{"compound": "Br1 I1 La1", "space_group": "R3m", "method": "r²SCAN+D4", "volume [Å³/atom]": 37.9}
{"compound": "Mn2 N1 Pt1", "space_group": "I4̄m2", "method": "r2SCAN", "volume [Å³/atom]": 12.6}
{"compound": "Ga3 N5 W1", "space_group": "Pc", "method": "r²SCAN+rVV10", "volume [Å³/atom]": 11.4}
{"compound": "Ca2 O5 Ru1", "space_group": "P2₁/c", "method": "r2SCAN", "volume [Å³/atom]": 12.5}
{"compound": "Hg2InSbTe2", "space_group": "P3m1", "method": "r²SCAN+rVV10", "volume [Å³/atom]": 35.2}
{"compound": "F1 K1 Mn1 Mo1 O4", "space_group": "C2/c", "method": "r2SCAN", "volume [Å³/atom]": 15.4}
{"compound": "Ge2 Pd2 Sr1", "space_group": "I4/mmm", "method": "r2SCAN", "volume [Å³/atom]": 19.9}
{"compound": "Au1 Sc1 Te3", "space_group": "P2₁/m", "method": "r²SCAN+rVV10", "volume [Å³/atom]": 29.2}
{"compound": "Fe1 Ge3 Mn3", "space_group": "C2/m", "method": "r2SCAN", "volume [Å³/atom]": 15.2}
{"compound": "Au1 Cr1 Mo1 O6 Ti1", "space_group": "P2₁/c", "method": "r²SCAN+U", "volume [Å³/atom]": 12.0}
{"compound": "Cu1 Rh1 Ta1", "space_group": "I4mm", "method": "r2SCAN", "volume [Å³/atom]": 14.6}
{"compound": "Bi1 La1 Si1 V3", "space_group": "Amm2", "method": "r2SCAN", "volume [Å³/atom]": 20.7}
{"compound": "Li1 N5 Ti2 W1", "space_group": "Cmc2₁", "system": "spin polarization neglected", "method": "r2SCAN", "volume [Å³/atom]": 10.6}
{"compound": "NaFeSe2", "space_group": "P3m1", "method": "r2SCAN", "volume [Å³/atom]": 24.2}
{"compound": "Mn2 Nb8 O7", "space_group": "I4/mmm", "method": "r2SCAN", "volume [Å³/atom]": 12.4}
{"compound": "Ni2 Pd4 Y1", "space_group": "Cmmm", "method": "PBEsol", "volume [Å³/atom]": 14.7}
{"compound": "Mn2Ru2Al", "space_group": "I4/mmm", "method": "r2SCAN", "volume [Å³/atom]": 13.6}
{"compound": "Al4 Mn3 Si4 W1", "space_group": "C2/m", "method": "r2SCAN", "volume [Å³/atom]": 12.7}
{"compound": "As2 Ca1 S6 Si1", "space_group": "C2", "method": "r2SCAN", "volume [Å³/atom]": 27.0}
{"compound": "Gd4 O5", "space_group": "I4cm", "method": "r2SCAN", "volume [Å³/atom]": 17.6}
{"compound": "Mo1 Ti4", "space_group": "I4/m", "method": "r2SCAN", "volume [Å³/atom]": 16.9}
{"compound": "lithium thioindate", "space_group": "Pnnm", "method": "r²SCAN+rVV10", "volume [Å³/atom]": 18.5, "experimental value": "LiInS2 (Pna21): volume = 22.43 Å³/atom (diffraction)"}
{"compound": "C2 Er2 Lu1", "space_group": "P6₃/mmc", "method": "r2SCAN", "volume [Å³/atom]": 20.1}
{"compound": "Co1 Mo1 Ni2 O6", "space_group": "P1̄", "method": "r²SCAN+U", "volume [Å³/atom]": 10.5}